First-principles data

With r2SCAN meta-GGA, we obtain for a thin (100)-oriented layer of Ge1 Ru2 Si1 (approximately 10 Å thick, with Pb on the outermost Ge sites) a density of states within about 0.2 eV of the Fermi energy of 0.750 states/eV per atom. With HSE06@PBE, we obtain for alpha-NaH2N (space group Fddd) a computed largest energy gap near the Fermi level of 3.305 eV and a computed gap between the highest occupied and lowest unoccupied levels of 3.305 eV. Calculations on a (001) slab of rock-salt AgCl (10.9 Å slab) with HSE03 yield an ionization potential of 6.25 eV. When AgCl (Fm-3m) is measured, the ionisation energy is 6 eV (photoemission threshold). With DFT-LDA, we obtain for a sheet of In2SeS (space group R3m) (3 layers) (remark: doubtful) an ionization potential of 5.82 eV. With DFT (PBEsol), we obtain for a (110) slab of orthorhombic Fe1 Mn1 Ni2 (space group Pmmm) (8.0 Å slab) (remark: not the ground state) a magnetic moment per atom of 1.75 μB/atom. With DFT (PBEsol), we obtain for the (010) surface of Zn2Al3 (space group Immm) (21.3 Å film) a density of states within about 0.2 eV of the Fermi energy of 0.361 states/eV per atom. Calculations on tetragonal CrB with r2SCAN meta-GGA yield a V/N of 8.2 Å³/atom. When CrB (Cmcm) is measured, the volume is 8.50 Å³/atom (diffraction). With PBE0@PBE, we obtain for monoclinic Br8 Hf1 Zr1 (space group P2) a computed largest energy gap near the Fermi level of 4.979 eV and a computed gap between the highest occupied and lowest unoccupied levels of 4.979 eV. Calculations on monoclinic S1 Se7 Si4 (space group C2) with PET-MAD-S 1.6 (machine-learned potential) yield a heat of formation of -0.54 eV/atom. Calculations on a neutral S vacancy in Mo2STe3 (space group P3m1) (24-atom cell) with DFT (PBEsol) (remark: doubtful) yield a net spin magnetisation per cell of 0.126 μ_B and a maximum local spin moment of 0.042 μ_B. Calculations on substitutional Nb on the Mo site in rhombohedral Mo1 W4 (space group R-3m) (site fraction 1/7) with PET-MAD-S 1.6 (machine-learned potential) yield an energy of substitution of -0.15 eV. Calculations on orthorhombic P1 Ru2 Sb1 (space group Pmn21) with r2SCAN meta-GGA yield a density of states within about 0.4 eV of the Fermi energy of 0.520 states/eV per atom. Calculations on a (110) slab of cubic Co1 Fe1 (space group Pm-3m) (6.0 Å slab) with DFT (PBEsol) yield a surface energy γ of 2.64 J/m2. With WC, we obtain for an isolated sheet of Mo3 S1 Se5 (remark: doubtful: it includes the strain energy of another functional's geometry) a mixing energy relative to isostructural MoSe2 and MoS2 sheets of -0.136 meV/atom. Calculations on the (100) surface of GaAlTeO6 (space group P-421m) (4.6 Å film) with r2SCAN meta-GGA yield an electron affinity of 5.79 eV. Calculations on a (100) slab of orthorhombic Co2 Si2 Ti1 V1 (space group Pmn21) (7.2 Å slab) with r2SCAN meta-GGA yield a density of states within about 0.2 eV of the Fermi energy of 0.945 states/eV per atom.